Simulation summary

* Zn5STe4 (R3m): PBE harmonic mean of the directional hole effective masses 0.184 m_0
* GaIn3N4 (Pm), +1% biaxial strain in the (001) plane: PBE longest N–neighbour distance in the first coordination sphere 2.229 Å, lattice strain Δd/d0 of the (001) planes -0.790 %
* In3GaTe2S2 (P3m1), +1.5% biaxial strain in the (0001) plane, other dimensions held: r2SCAN calculated smallest direct gap 0.740 eV
* Ge3SiO8 (C2), -1.6% biaxial strain in the (010) plane: r2SCAN calculated smallest direct gap 4.281 eV
* MnNbGe2 (P21): r2SCAN (remark: doubtful: it includes the strain energy of another functional's geometry) formation energy -0.2 eV per atom
* SnGeSi4 (Imm2), -0.75% biaxial strain in the (001) plane: GFN1-xTB (tight binding) lowest zone-centre optic mode frequency (negative when imaginary) 49.88 cm⁻¹
* TaNbP2 (Imm2), -2% biaxial strain in the (010) plane: PET-MAD-S 1.6 (machine-learned potential) lowest zone-centre optic mode frequency (negative when imaginary) 156.4 cm⁻¹
* WPCl (P-6m2): PBE+D3(BJ) lattice constant a 3.009 Å, c-axis length 12.91 Å, crystal density 8.208 g/cm^3, average nearest-neighbor distance ⟨dNN⟩ 2.503 Å, distance from phosphorus to the closest atom in its first coordination shell 2.483 Å, longest P–neighbour distance in the first coordination sphere 2.483 Å
* YTiAl2O6 (I-42m): MACE-MPA-0 (machine-learned potential) volume 10 Å³/atom
* Li2HgGa2As (P3m1): PET-OMAD-S (machine-learned potential) (remark: without LO-TO splitting) highest phonon wavenumber at q = 0 (without LO–TO splitting) 270 cm⁻¹
* spinel Sc2MnSe4, -4.5% uniaxial strain along [001], other dimensions held: PBEsol magnetic moment per atom 0.7 μ_B/atom; vs measured: unstrained Sc2MnSe4 (Fd-3m): saturation moment per atom 0.6786 μB (single crystal, in a saturating field, 0.5 K, pulsed-field magnetization to 23 T)
* MgGaAlSe4 (I-4), at 4 GPa: LDA harmonic mean of the directional hole effective masses 0.379 m_0